DFT results

crystal, symmetry, system, theory, computed direct band gap [eV], measured
MgSiN2, R3m, -, GW (G0W0@PBEsol), 2.952, "MgSiN2 (Pna21): smallest direct gap = 6.35 eV (film, optical transmittance)"
In2GeSiO7, Cm, +2% biaxial strain in the (001) plane, HSE06@PBE, 4.130, -